- intermetallic Nb₂Au (space group I4/mcm): PBEsol in-plane ρλ product 14.81 10⁻¹⁶ Ω m², (ρλ)_c 11.89 10⁻¹⁶ Ω m², isotropic Poisson ratio (VRH) 0.326, polycrystalline longitudinal sound velocity 5.078 km s⁻¹, polycrystalline transverse sound velocity 2.582 km s⁻¹, Debye temperature Θ_D from the average sound velocity 329.1 K
- Ga₃P₂As (space group I4̄m2): LDA E_f -0.37 eV/atom
- CaAg2In (space group P4/mmm): HSE06 (remark: doubtful) Fermi velocity averaged over the Fermi surface 9.207 10⁵ m/s
- α-PbO2-type tin dioxide, +5.4% shear, axes [010] and [100]: DSH calculated energy gap 4.24 eV; vs experiment: SnO2 (Pbcn): band gap 3.74 eV (film, optical transmission)
- intermetallic Mg₂ZrRh₄In (space group P4/mmm): PBEsol bulk elastic modulus 160 GPa
- SrSe₃ (strontium selenide) (space group Pc): r2SCAN E_f -1.14 eV/atom
- BiSc₆Sb₂S₃ (space group C2/m): PBEsol E_f -1.41 eV/atom
- ordered Ga₀.₂₅Al₀.₇₅As₀.₂₅Sb₀.₇₅ (space group Amm2), at 4 GPa: N12 softest optical mode frequency at q = 0 (negative if unstable) 41.25 1/cm
- RbKAuSb (rubidium potassium gold antimonide) (space group P2₁/m): r²SCAN+D4 (remark: doubtful: it includes the strain energy of another functional's geometry) E_f -0.57 eV/atom
- dicobalt silicide (space group Fm3̄m), using the Ir₂Si cell parameters: PBEsol+SOC near-Fermi-level density of states (DOS, window half-width ≈ 0.2 eV) 1.634 states/eV per atom, maximum spin magnetic moment on a single atom 0.656 Bohr magnetons, maximum absolute site-resolved orbital moment m_orb 0.062 Bohr magnetons
- TiGaSi (titanium gallium silicide) (space group Cmcm), at 12 GPa: PET-OMat-S (machine-learned potential) softest optical mode frequency at q = 0 (negative if unstable) 119.5 1/cm
- ScIn2AlO6 (space group C2/m): HSE06+BSE 589 nm refractive index with excitonic contributions included 2.181
- Li₂MgI₄ (lithium magnesium iodide) (space group C2/m): PET-OMat-S (machine-learned potential) VRH shear modulus G 6.88 GPa, VRH Young's modulus 17.63 GPa, isotropic Poisson ratio (VRH) 0.281, polycrystalline longitudinal sound velocity 2.445 km s⁻¹, polycrystalline transverse sound velocity 1.350 km s⁻¹, Debye temperature Θ_D from the average sound velocity 137.9 K
- Si3GeSn2 (space group I-4m2): PBEsol E_f 0.13 eV/atom
- ordered In₀.₂₅Ga₀.₂₅Al₀.₅Sb₀.₇₅As₀.₂₅ (space group Cm): HSE06 calculated minimum direct band gap 1.222 eV
- AlB₄N₅ (space group I4̄), biaxial ε_∥ = +4.5%, (001) plane: GFN1-xTB (tight binding) calculated minimum direct band gap 4.170 eV
- ordered Cd₀.₅Hg₀.₅Se₀.₇₅Te₀.₂₅ (space group Pm): PET-MAD-S 1.6 (machine-learned potential) VRH shear modulus G 13.17 GPa, VRH Young's modulus 35.94 GPa, isotropic Poisson ratio (VRH) 0.365, polycrystalline longitudinal sound velocity 3.041 km s⁻¹, polycrystalline transverse sound velocity 1.404 km s⁻¹, Debye temperature Θ_D from the average sound velocity 150.2 K
- inverse Heusler Fe2CoSi (space group F-43m), +0.75% biaxial strain in the (001) plane: LDA net magnetization 1.17 Bohr magnetons per atom; vs experiment: unstrained Fe2CoSi (inverse Heusler Xa (Hg2CuTi type), F-43m): saturation moment per atom 1.248 μB
- CuBrCl (space group P2₁/m): rVV10 softest optical mode frequency at q = 0 (negative if unstable) 39.24 1/cm
- MnCo2AgN (space group P4/mmm): r²SCAN+rVV10 near-Fermi-level density of states (DOS, window half-width ≈ 0.2 eV) 0.540 states/eV per atom, spin polarisation in the vicinity of the Fermi level -62.02 %, maximum spin magnetic moment on a single atom 3.362 Bohr magnetons
- VF₂Cl₂ (space group P2/c): rVV10 net magnetization 0.20 Bohr magnetons per atom
- ZrNbAlC (zirconium niobium aluminum carbide) (space group P3̄m1): PBEsol intrinsic resistivity at 300 K 34.4 μΩ cm
- NbTiGeC (space group P6̄m2): MS2 volume per atom 13.6 A^3/atom
- Mg8Ir2MnCu (space group P422): r2SCAN (remark: not the ground state) net magnetization 0.38 Bohr magnetons per atom
- Sc2GeTe (space group R-3m): r2SCAN theoretical density 5.149 g/cm^3, mean NN distance 2.800 Å, lattice parameter a 4.012 Å, c 20.14 Å, shortest Sc nearest-neighbor distance 2.735 Å
- ordered TaIn₀.₅Al₀.₅ (space group I4̄m2): rev-vdW-DF2 near-Fermi-level density of states (DOS, window half-width ≈ 0.2 eV) 0.610 states/eV per atom, Fermi velocity averaged over the Fermi surface 4.191 10⁵ m/s
- Ga₂Na₂OSe₃ (space group C2): HISS (remark: without LO-TO splitting) highest optical phonon frequency at Γ 662 1/cm
- Zr₂SnPtSe₈ (zirconium tin platinum selenide) (space group P3m1), biaxial ε_∥ = +1%, (0001) plane: r²SCAN+D3(BJ) (remark: without LO-TO splitting) highest optical phonon frequency at Γ 261 1/cm
- ordered Ta₀.₅Nb₀.₅Cr₂ (space group I4̄m2): r2SCAN near-Fermi-level density of states (DOS, window half-width ≈ 0.4 eV) 0.988 states/eV per atom, highest phonon frequency at q = 0 for the cell used in the calculation 412.9 1/cm, excess enthalpy over a mechanical mixture of Fd3̄m TaCr₂ and Fd3̄m NbCr₂ 0.352 meV/atom
- CsAsTe₂ (space group R3m): PET-MAD-S 1.6+D3(BJ) (machine-learned potential) VRH shear modulus G 17.00 GPa, VRH Young's modulus 43.13 GPa, c11 47.98 GPa, c12 21.23 GPa, c13 20.11 GPa, c33 62.65 GPa
- MgPb₂SnS₄ (magnesium lead tin sulfide) (space group P2/m), uniaxially strained by +1.2% along [100]: HISS calculated energy gap 0.18 eV
- BiLaO₂S (space group P3m1): PBEsol static ε_r 30.8